Simulation summary

Ta4SnC2Te (P-6m2)
functional: PET-MAD-S 1.6 (machine-learned potential)
energy of formation: -0.39 eV/atom

In2Ga2PSb3 (P3m1), -0.8% biaxial strain in the (0001) plane
functional: r2SCAN
energy relative to the unstrained cell: 1.379 meV/atom
mean in-plane stress, positive in tension: -0.892 GPa

Cu2B2S3Se (P1)
functional: PBEsol
hole mass (harmonic mean over directions): 0.463 m_e
energy relative to the C2 order with 50% unlike pairs: 3.382 meV/atom

Ti2NbVO8F2 (Cm), on the lattice of Zr2NbVO8F2
functional: HSE12s
calculated band gap: 4.11 eV

W5Ge (Cmmm)
functional: BEEF-vdW
volume: 15.9 Å³/atom

Ir3Co (Imm2), spins 120° spiral
functional: HSE06
remark: doubtful
energy relative to the parallel start: 5.858 meV per Co atom

spinel magnesium scandium sulfide
functional: PBEsol
calculated smallest direct gap: 1.454 eV
experimental value: band gap = 3.0 eV (powder, 300 K, optical)

Sn3HgZn3S7 (R3m)
functional: r2SCAN
remark: doubtful: the gap is so narrow that the bands may be crossed or inverted
calculated smallest direct gap: 0.732 eV

brannerite-type ZnV2O6 (C2/m), +3% biaxial strain in the (010) plane
functional: r2SCAN
remark: doubtful
lattice constant c: 6.772 Å
shortest distance from O to its first shell of neighbours: 1.672 Å
experimental value: ZnV2O6 (monoclinic ambient phase, C2/m): a = 9.265, b = 3.524, c = 6.589 Å (300 K, powder XRD, on the paper's own axes)

Cs2Cu2HfSe4 (P1)
functional: PBEsol
energy of formation: -0.88 eV/atom

Pt2Al3 (P-3m1), +2.4% uniaxial strain along [0001], other dimensions held
functional: PBEsol
density of states within about 0.2 eV of the Fermi level: 0.173 states/eV per atom
energy relative to the unstrained cell: 8.349 meV/atom
uniaxial stress, positive in tension: 6.816 GPa

FeNi9Zn2 (P4/mmm), at 5 GPa
functional: MGGAC
density of states within about 0.4 eV of the Fermi level: 0.642 states/eV per atom
spin polarisation near the Fermi level: -49.56 %
largest spin moment on one atom: 3.168 μB

Pt4NiCd (P4/mmm)
functional: HSE06
remark: doubtful
net moment: 0.29 μB/atom

CaMnPH (P63mc)
functional: HSE06
remark: not the ground state
density of states within about 0.2 eV of the Fermi level: 0.205 states/eV per atom
spin polarisation near the Fermi level: -55.92 %
largest spin moment on one atom: 4.232 μB

Ag2Al (Pmmn)
functional: r2SCAN
density of states within about 0.2 eV of the Fermi level: 0.294 states/eV per atom

AlB4N5 (I-4)
functional: GFN1-xTB (tight binding)
elastic constant C13: 186.5 GPa
elastic constant C33: 534.1 GPa
elastic constant C44: 261.2 GPa
Poisson's ratio (Hill average): 0.207
Vickers hardness (empirical estimate): 32.84 GPa
longitudinal speed of sound in a polycrystal: 13.19 km/s

MnGeO2 (Cmc21)
functional: rev-vdW-DF2
largest spin moment on one atom: 4.114 μB

LaFCl2 (R3m), +0.5% uniaxial strain along [1-100]
functional: r²SCAN+D3(BJ)
calculated band gap: 4.73 eV

Cs2AuH5 (I4mm)
functional: PBEsol
hole mass (harmonic mean over directions): 1.230 m_e

Li7VO6 (R3)
functional: r2SCAN
density: 2.731 g/cm³
mean distance to the nearest neighbour: 1.884 Å
lattice constant a: 5.438 Å
lattice constant c: 13.92 Å
mean distance from the V site to its 6 nearest neighbours: 1.909 Å

GeBi2Sb2S7 (P-3m1)
functional: LDA
bulk modulus: 50 GPa

enstatite (magnesium metasilicate)
functional: r2SCAN
volume: 10.4 Å³/atom
experimental value: volume = 10.42 Å³/atom (diffraction)

Sc2In3AlN6 (P3m1)
functional: HSE06
lattice constant a: 3.186 Å
lattice constant c: 15.59 Å
density: 6.609 g/cm³
mean distance to the nearest neighbour: 2.229 Å
shortest distance from Al to its first shell of neighbours: 2.142 Å
longest distance from Al to its first shell of neighbours: 2.143 Å

rhombohedral sulfur, -1.5% biaxial strain in the (11-20) plane
functional: DD-r²SCANH
calculated smallest direct gap: 4.076 eV
median energy of the optical transitions: 8.096 eV